At the OFR2 level, Mn2Cu9Sb (P4/mmm) shows a density of states within about 0.4 eV of the Fermi level of 0.447 states/eV per atom, a spin polarisation near the Fermi level of -38.39 % and a largest spin moment on one atom of 3.828 μB.
At the GW (G₀W₀@HSE06) level, Zr2N2O (I4/mmm) shows a calculated band gap of 2.97 eV.
At the PBEsol+SOC level, Pt7Ni2 (P-31m) (spins alternating (0001) planes) shows a net magnetic moment of 0.00 μB per atom.
According to rVV10, C14H24Ge2 (C2/m) (remark: doubtful) has a hole mass (harmonic mean over directions) of 2.487 m_e.
According to HSE12s, Ru7Sn3 (C2/m) has a calculated band gap of 0.00 eV.
According to OFR2, CoIn2 (Fm-3m) has a calculated band gap of 0.00 eV.
At the LDA level, Nb2Co4Si3 (P-3m1) (constrained to the Nb2Co4Al3 lattice) shows a calculated band gap of 0.00 eV.
According to rSCAN, ZrNbN (P4/nmm) has a volume of 14.4 Å³ per atom.
According to r²SCAN, HfAu5Zn4 (P4/mmm) has a volume of 16.3 Å³ per atom.
According to rSCAN, Ag5Te2Cl (C2/m) (constrained to the Ag5Se2Cl lattice) has a calculated band gap of 0.96 eV.
At the rev-vdW-DF2 level, In2ZrCl6 (P-31m) (4.5 GPa) shows a calculated smallest direct gap of 1.469 eV.
At the r²SCAN level, Na2CuSbS4 (Amm2) (-1.5% (001) biaxial strain) (remark: doubtful) shows a density of states within about 0.2 eV of the Fermi level of 0.607 states/eV per atom and an energy relative to the unstrained cell of 1.728 meV/atom.
According to r2SCAN+D4, C22H24S2 (P-1) (1 GPa) (remark: doubtful) has a hole mass (harmonic mean over directions) of 2.464 m_e.
At the LDA+U level, Ca4Sn3O10 (I4/mmm) shows a calculated band gap of 1.85 eV.
As measured, C6H6BrNO (P21) has a volume of 11.13 Å³/atom (293 K, diffraction). At the HSE06+D3(BJ) level, C6H6BrNO (P2_1) shows a volume of 10.7 Å³ per atom.
At the r²SCAN level, ZrPdSi (Pnma) (+4.5% biaxial strain in the (001) plane) shows a longest distance from Zr to its first shell of neighbours of 3.598 Å and a strain normal to the (001) plane of -2.865 %.
According to DD-RSH-CAM, RbMnSb (P4/nmm) has a calculated band gap of 1.65 eV.
According to PET-OMat-S (machine-learned potential), Zn4MnSe4Te (I-4) has an elastic constant C44 of 29.30 GPa, a Poisson's ratio (Hill average) of 0.318, a longitudinal speed of sound in a polycrystal of 3.981 km/s, a transverse speed of sound in a polycrystal of 2.056 km/s and an elastic Debye temperature of 234.1 K.
At the PBEsol level, Hf6MnAsP (P-6) (antiferromagnetic order between adjacent (0001) planes) shows a volume of 17.8 Å³ per atom.
At the MACE-MPA-0 (machine-learned potential) level, KLu2NbO6 (P21/c) shows a volume of 14.2 Å³ per atom.
According to MS0, CaC4O4 (I41/amd) (remark: doubtful: it includes the strain energy of another functional's geometry) has a formation energy of -1.22 eV per atom.
Experiment gives BaNbO3 (Pm-3m) at ambient pressure a volume of 13.18 Å³/atom (diffraction). According to r²SCAN, cubic perovskite BaNbO3 (Pm-3m) (3 GPa) has a volume of 13.6 Å³ per atom.
According to CHGNet 0.3.0+D3(BJ) (machine-learned potential), ordered SnS1.5Se0.5 (C2/m) (+2% biaxial strain parallel to (001), zero out-of-plane strain) has an energy relative to the unstrained cell of 3.977 meV/atom and a mean in-plane stress, positive in tension of 1.295 GPa.
At the optB88-vdW level, Ga3Al3Sb2PAs3 (Cm) (under uniaxial strain of +3% in the [100] direction) shows a hole mass (harmonic mean over directions) of 0.149 m_e.
At the WC level, NbMo5 (Cmmm) shows a density of states within about 0.2 eV of the Fermi level of 0.548 states/eV per atom.
According to PBEsol, Cr2Co3 (I4/mmm) has a lattice constant a of 2.440 Å, a lattice constant c of 17.33 Å, a density of 9.035 g/cm³, a mean distance to the nearest neighbour of 2.440 Å, a shortest distance from Cr to its first shell of neighbours of 2.440 Å and a longest distance from Cr to its first shell of neighbours of 2.451 Å.
At the optPBE-vdW level, CaNiCl4 (I4/mcm) shows a formation energy of -1.62 eV per atom.
According to MACE-MPA-0 (machine-learned potential), V3Co4Ge2Si2 (Immm) has a bulk modulus of 178 GPa.
At the HSE06 level, CdZnGeSe4 (I-4) (-1.5% (001) biaxial strain) shows a lattice constant a of 5.462 Å, a lattice constant c of 12.02 Å, a density of 5.245 g/cm³, a mean distance to the nearest neighbour of 2.425 Å, a shortest distance from Ge to its first shell of neighbours of 2.369 Å and a longest distance from Ge to its first shell of neighbours of 2.369 Å.
At the r²SCAN level, SeO2 (selenious anhydride) (Fdd2) shows a mean electron effective mass of 0.61 electron masses.
According to PET-OMat-S (machine-learned potential), Ti3NiRh2 (P4/mmm) has a formation energy of -0.62 eV per atom.
According to rev-vdW-DF2, ordered Ta0.2Nb0.8C (R-3m) (6 GPa) has a volume of 10.9 Å³ per atom.